Simulation summary

[DD-PBE0] YScO3 (Pnma): threshold energy for strong absorption (10 per micrometer) = 6.962 eV, reflectance at 589 nm = 10.87 %, refractive index at 589 nm = 1.984, k (589 nm) = 0.000, refractive index at 193 nm = 2.490, k (193 nm) = 0.000
[PET-MAD-S 1.6+D3(BJ) (machine-learned potential)] C10H4Br4N2 (Cc): cell volume per atom = 15.1 Å^3/atom; vs measured: volume = 15.21 Å³/atom (110 K, diffraction)